DFT (r2SCAN) gives CrMn3 (space group No. 221) a mean atomic volume of 10.7 Å3/atom.
In the lab, LaBi2O4I (P4/mmm) shows a volume of 19.32 Å³/atom (diffraction). MS2 predicts that LaBi2O4I (space group No. 123) has a mean atomic volume of 19.3 Å3/atom.
Experimentally, Ge3Bi2Te6 (R3m) has a volume of 28.37 Å³/atom (diffraction). DFT (LDA) gives Ge3Bi2Te6 (space group No. 166) a mean atomic volume of 29.3 Å3/atom.
MACE-MPA-0 (machine-learned potential) gives NiCuF6 (space group No. 148) a mean atomic volume of 12.3 Å3/atom.
hybrid DFT (HSE06) gives BaSn2O3 (space group No. 15) (at 0.5 GPa) a mean atomic volume of 20.7 Å3/atom.
DFT-PBEsol predicts that Ba2Pd3P3 (space group No. 71) has a mean atomic volume of 20.0 Å3/atom.
DFT-PBEsol gives Mn2Hf3Si4 (space group No. 12) a mean atomic volume of 15.0 Å3/atom.
SG4 predicts that TaCu3 (space group No. 194) has a mean atomic volume of 13.1 Å3/atom.
As measured, Cu2GeSe3 (Cc) at ambient pressure has a volume of 21.48 Å³/atom (293 K, diffraction). DFT-PBEsol predicts that Cu2GeSe3 (space group No. 43) (at 2 GPa) has a mean atomic volume of 20.7 Å3/atom.
DFT (r2SCAN) predicts that SrCaNI (space group No. 187) (P3m1 order with 0% unlike pairs) has a mean atomic volume of 24.9 Å3/atom.
DFT-PBEsol predicts that Pt3PdNi4 (space group No. 25) has a mean atomic volume of 12.9 Å3/atom.
DFT-PBEsol gives TaTi2SiC4 (space group P3m1) a mean atomic volume of 12.5 Å3/atom.